Computed values

Calculations on IrAg (P-6m2) with revPBE yield an average DOS within approximately ±0.2 eV of the Fermi level of 1.202 states/eV per atom.
Calculations on greenockite (cadmium sulfide) with PBE yield a G_VRH of 17.08 GPa, a Hill-averaged Young's modulus of 46.31 GPa, a C11 of 77.66 GPa, a C12 of 44.55 GPa and a C13 of 37.84 GPa. In the lab, it shows a shear modulus of 15 GPa (hexagonal, polycrystal, 293 K), a Young's modulus of 45 GPa, a C11 of 81 GPa (wurtzite, single crystal, isothermal, static bending and torsion), a C12 of 58.1 GPa (hexagonal, single crystal) and a C13 of 46.2 GPa (hexagonal, single crystal, constant electric field).
With WC, we obtain for CoAg₂Cu₅ intermetallic (#156) an atomic volume of 12.8 Å3/atom.
Calculations on InKP₂S₇ (#5) ((010) in-plane biaxial strain of -3%) with r2SCAN yield an atomic volume of 24.5 Å3/atom. In the lab, unstrained InKP2S7 (C2) shows a volume of 24.74 Å³/atom (diffraction).
With PBE, we obtain for copper indium aluminum oxide (Cu₂InAlO₄) (#164) ((0001) in-plane biaxial strain of -1.6%) a calculated band gap of 0.69 eV.
Calculations on KNaLi2Se2 (P4mm) with PBE (remark: doubtful) yield a hole effective mass mh* harmonically averaged over directions of 0.711 m_e.
Calculations on B2 ruthenium monosilicide ((001) in-plane biaxial strain of -2%) with PET-OMat-S (machine-learned potential) yield an atomic volume of 12.3 Å3/atom.
Calculations on AgInTe2 (R3m) with MACE-MPA-0 (machine-learned potential) yield a G_VRH of 7.20 GPa, a Hill-averaged Young's modulus of 20.18 GPa, a C11 of 49.59 GPa, a C12 of 31.10 GPa, a C13 of 23.27 GPa and a C33 of 54.37 GPa.
With PBEsol, we obtain for tin disulfide (#136) an atomic volume of 23.2 Å3/atom.
Calculations on ordered GaSe₀.₅S₀.₅ (#187) (ordering with P6̄m2 symmetry, 0% of pairs unlike) with optB88-vdW (remark: doubtful: it includes the strain energy of another functional's geometry) yield a formation energy from the elements of -0.70 eV/atom.
Calculations on magnesium zinc aluminum nitride (Mg₃Zn₃Al₄N₈) (#5) (+3% uniaxial strain parallel to [010]) with r2SCAN yield an atomic volume of 11.2 Å3/atom.
With GLLB-SC, we obtain for KAlSiO4 (P31c) (-3% biaxial strain in the (0001) plane) a calculated band gap of 8.84 eV.
With LDA, we obtain for Mg2SiO4 (P-3m1) a hole effective mass mh* harmonically averaged over directions of 3.261 m_e.
With r2SCAN, we obtain for CoIr2Si6 (I4/mmm) an average DOS within approximately ±0.2 eV of the Fermi level of 0.337 states/eV per atom.
With PBEsol, we obtain for PbHgSeTe (R3m) an average DOS within approximately ±0.2 eV of the Fermi level of 0.272 states/eV per atom and a ⟨vF⟩ of 6.073 10⁵ m/s.
With r2SCAN, we obtain for chromium manganese oxide (CrMn₃O₈) (#12) a net spin moment of 0.08 μ_B/atom.